AlCuMnPt, film, in (110) orientation,, thickness: approx. 11 Å; DFT (r2SCAN); magnetic moment per atom: 1.05 Bohr magnetons per atom
BaNiO5Yb2, film, in (100) orientation,, ≈7 Å thick, Ni → Mn substitution at the outermost Ni sites; DFT (PBEsol) (remark: doubtful); magnetic moment per atom: 0.39 Bohr magnetons per atom
CrAlSe3 (space group Cmc21), sheet, 2 layers; vdW-DF-cx; magnetic moment per atom: 0.60 Bohr magnetons per atom
Cr2Rh5, film, in (001) orientation,, film thickness ca. 10 Å, Miller–Bravais indices {11-23} in the underlying hexagonal lattice; optB88-vdW; magnetic moment per atom: 0.19 Bohr magnetons per atom
Au8Cr(100) (space group I4/mmm), t_film = 8.6 Å; hybrid DFT (HSE06); magnetic moment per atom: 0.50 Bohr magnetons per atom
Cr2GeS6V (space group R3); hybrid DFT (HSE06); magnetic moment per atom: 0.71 Bohr magnetons per atom
CoPt2Cu (space group R3m), (11-20) surface, 6.7 Å film; hybrid DFT (HSE06); magnetic moment per atom: 0.66 Bohr magnetons per atom
CoFe2(10-10) (space group P-3m1), t_film = 13.7 Å; DFT (PBEsol); magnetic moment per atom: 2.32 Bohr magnetons per atom
Ni3Pd2 (space group R-3m); DFT (PBEsol); magnetic moment per atom: 0.53 Bohr magnetons per atom
CoPd(11-20) (space group P-6m2), t_film = 6.6 Å; r2SCAN+rVV10; magnetic moment per atom: 1.17 Bohr magnetons per atom
CoFeNi2Pt4 (space group I4/mmm); hybrid DFT (HSE06) (remark: doubtful: the cells may be in different spin or electronic states, so their differences needn't come from the stated change); magnetic moment per atom: 1.15 Bohr magnetons per atom
O5TiV2(001) (space group Cmcm), t_film = 14.6 Å; HISS; magnetic moment per atom: 0.50 Bohr magnetons per atom
BaCuGeSr, film, in (11-20) orientation,, roughly 9 angstroms thick, using the ordered phase's crystallographic axes, outermost barium atoms replaced by lithium; hybrid DFT (HSE06) (remark: doubtful); magnetic moment per atom: 0.07 Bohr magnetons per atom
EuPdGe3 (space group I4mm); DFT (PBEsol); magnetic moment per atom: 1.35 Bohr magnetons per atom
MoTe8Ti2Zr (space group P2/m), 2D slab, 2 layers thick; DFT-LDA (remark: not the ground state); magnetic moment per atom: 0.00 Bohr magnetons per atom
FeIr5(010) (space group Cm), t_film = 8.1 Å; DFT (r2SCAN); magnetic moment per atom: 0.62 Bohr magnetons per atom
rock-salt plutonium monoselenide; DFT (r2SCAN); magnetic moment per atom: 2.89 Bohr magnetons per atom
Al4CoCu5(010) (space group C2/m), t_film = 7.9 Å; DFT (PBEsol); magnetic moment per atom: 0.06 Bohr magnetons per atom
Co2Rh(100) (space group P4/nmm), t_film = 3.9 Å; DFT (PBEsol); magnetic moment per atom: 1.34 Bohr magnetons per atom
Co2MgNb(110) (space group Fm-3m), t_film = 8.4 Å; DFT-LDA; magnetic moment per atom: 0.00 Bohr magnetons per atom
Co4Ni5Pt4Rh (space group Pm); BEEF-vdW; magnetic moment per atom: 0.86 Bohr magnetons per atom
Sr2Mn2SnO8 (space group C2/m), (110) surface, 5.2 Å film; DFT (PBEsol); magnetic moment per atom: 0.46 Bohr magnetons per atom
Ca2Cr3O8 (space group C2/m); DFT (PBEsol); magnetic moment per atom: 0.46 Bohr magnetons per atom
Fe3Ni4 (space group Immm); DFT (PBEsol); magnetic moment per atom: 1.45 Bohr magnetons per atom
Cu2Ge2U (space group I4/mmm); optB86b-vdW; magnetic moment per atom: 0.50 Bohr magnetons per atom [experiment: saturation moment per atom 0.348 μB (single crystal, 2 K, SQUID magnetometry)]
S8Sn2TiV (space group P2/m), 2D slab, 1 ML; DFT (r2SCAN); magnetic moment per atom: 0.08 Bohr magnetons per atom
Mn3P(001) (space group Cmcm), t_film = 6.9 Å; DFT (r2SCAN) (remark: not the ground state); magnetic moment per atom: 2.74 Bohr magnetons per atom
Na5RuO4 (space group C2/m); hybrid DFT (HSE06); magnetic moment per atom: 0.30 Bohr magnetons per atom
L21 Cu2GdIn(110), t_film = 4.6 Å; N12; magnetic moment per atom: 1.73 Bohr magnetons per atom
Nb2O6V (space group C2/m); hybrid DFT (HSE06); magnetic moment per atom: 0.33 Bohr magnetons per atom
AsMnRh(11-20) (space group P6_3mc), t_film = 8.1 Å; MS1; magnetic moment per atom: 1.29 Bohr magnetons per atom
AuNiPd2(10-10) (space group R-3m), t_film = 4.0 Å; hybrid DFT (HSE06); magnetic moment per atom: 0.47 Bohr magnetons per atom